In5GaSe6 (No. 8), 2D sheet, 2-layer stack / HSE06@PBE (remark: doubtful) / electron affinity: 4.38 eV
rock-salt PbTe (Fm-3m), (001) surface, 9.7 Å film / GGA-PBEsol / electron affinity: 3.77 eV [observed: PbTe (cubic, Fm-3m): electron affinity = 4.6 eV (298 K)]
tetragonal HfO2, (100)-oriented surface, 5.3 Å slab / RPBE / electron affinity: 1.88 eV [observed: HfO2 (phase not stated): electron affinity = 2.7 eV]
cubic GaP, (110)-oriented surface, 9.6 Å slab / PBE+D4 / electron affinity: 4.27 eV [observed: electron affinity = 3.74 eV ((110) face, photoemission ionisation energy less the band gap)]